Calculated properties

We ran MACE-MPA-0 (machine-learned potential) on Ta2CrCN2 (Imm2) (remark: without LO-TO splitting) and found that its highest-frequency Γ mode without LO–TO splitting is 570 cm^-1.

We ran GGA-PBE on MoRe (Pm-3m) (at 16 GPa) and found that its lattice parameter a is 3.087 angstrom, its crystal density is 15.92 g/cm³ and its mean NN distance is 2.674 angstrom.

When ordered In0.5Al0.5N (R3m) (-1.6% uniaxial strain along [0001]) is calculated with GGA-PBE, the mean transverse normal strain is 0.382 %.

We ran rigid-ion Morse (force field) on ordered Sn0.5Si0.5O2 (Cmmm) (+1.5% biaxial strain in the (001) plane, other dimensions held) and found that its E_strain is 8.343 meV/atom and its average in-plane stress (tensile positive) is 8.489 GPa.

When ordered Sr0.5Ca0.5O (P4/mmm) is calculated with GGA-PBEsol (remark: doubtful), the directionally averaged hole effective mass (harmonic mean) is 0.829 m₀.

When rock-salt HfN (Fm-3m) is calculated with GGA-PBE, the bulk modulus is 273 GPa. When HfN (Fm-3m) is measured, the bulk modulus is 260 GPa.

We ran GLLB-SC on LiC (Immm) (+2% biaxial strain in the (010) plane) (remark: doubtful: the differences between the cells may be largely numerical noise or rounding) and found that its directionally averaged hole effective mass (harmonic mean) is 2.495 m₀.

We ran PET-OMat-S (machine-learned potential) on K2TeOF4 (Cmcm) (at 4.5 GPa) and found that its mean atomic volume is 16 Å³/atom. When K2TeOF4 (Cmcm) at ambient pressure is measured, the volume is 17.95 Å³/atom (diffraction).

When ordered MnS0.5Te0.5 (P3m1) (on the lattice of Cd2STe) is calculated with GGA-PBE (remark: doubtful: so small a gap may close between the k-points), the calculated band gap is 0.0 eV.

When Mo3Nb2Hf3N8 (Pm) is calculated with GGA-PBEsol, the minimum distance from Hf to its nearest neighbors is 2.218 angstrom and the maximum distance from Hf to its first-shell neighbors is 2.287 angstrom.

We ran GGA-PBEsol on HfTiSi2O8 (I-4) and found that its crystal density is 6.170 g/cm³, its mean NN distance is 1.728 angstrom, its lattice parameter a is 4.645 angstrom, its cell length c is 10.24 angstrom and its average distance from the Ti site to its 8 nearest neighbors is 2.107 angstrom.

When ordered NaTa0.5Nb0.5O3 (Fm-3m) (+2% uniaxial strain along [110], other dimensions held) is calculated with r²SCAN (remark: doubtful), the conduction-band effective mass is 0.43 m₀.

We ran PET-OMAD-S (machine-learned potential) on SnCuAg (I4/mmm) (-1.2% uniaxial strain along [110]) and found that its E_strain is 0.657 meV/atom and its uniaxial tensile stress (negative in compression) is -1.030 GPa.

We ran GGA-PBE on CuFe (P-6m2) (-3% biaxial strain in the (10-10) plane) and found that its mean atomic volume is 12 Å³/atom.

We ran GGA-PBEsol on Ga3LiLa (I-4m2) (remark: doubtful: it includes the strain energy of another functional's geometry) and found that its formation energy from the elements is -0.6 eV per atom.

We ran PBE+D3(BJ) on CdI2-type PtSe2 (+3% biaxial strain in the (0001) plane) and found that its lattice parameter a is 3.885 angstrom, its cell length c is 4.634 angstrom, its crystal density is 9.679 g/cm³, its mean NN distance is 2.553 angstrom, its minimum distance from Se to its nearest neighbors is 2.553 angstrom and its maximum distance from Se to its first-shell neighbors is 2.553 angstrom. In experiments on unstrained PtSe2 (Cd(OH)2 type, P-3m1), a = 3.728, c = 5.081 Å (293 K, X-ray powder diffraction). In experiments on unstrained PtSe2 (P-3m1), the density is 9.53 g/cm³.

We ran r²SCAN on TiSi (Cmmm) (+0.75% biaxial strain in the (001) plane) (remark: without LO-TO splitting) and found that its highest-frequency Γ mode without LO–TO splitting is 364 cm^-1.

We ran LDA on ordered Si0.5Ge0.5 (R-3m) and found that its calculated band gap is 0.3 eV. When Si0.5Ge0.5 (alloy, amorphous) is measured, the optical gap is 1.45 eV (film, hydrogenated a-Si,Ge:H, about 50 at.% Ge, glow discharge, Tauc plot).

When Al2AsN (P4/mmm) (-3% uniaxial strain along [100]) is calculated with PET-MAD-S 1.6 (machine-learned potential), the frequency of the lowest Γ-point optical mode (negative values denote imaginary frequencies) is -355.0 cm^-1.

We ran LDA on BN (Fmm2) (-1.2% uniaxial strain along [100]) and found that its directionally averaged hole effective mass (harmonic mean) is 0.886 m₀, its E_strain is 3.436 meV/atom and its uniaxial tensile stress (negative in compression) is -10.44 GPa.

We ran GGA-PBE on rhombohedral GaLaO3 (+2.4% biaxial strain in the (0001) plane) and found that its lattice strain Δd/d_0 of the (0001) planes is -1.455 %.

When Mg2Nb2VO8 (C2/c) is calculated with r²SCAN, the maximum spin magnetic moment on a single atom is 2.510 Bohr magnetons.

When a nanosheet of CdI2 is calculated with GGA-PBE, the average in-plane Young's modulus of the sheet is 19.98 N/m.

When CrLaKO3 (Imm2) is calculated with r²SCAN (remark: not the ground state), the calculated band gap is 0.0 eV.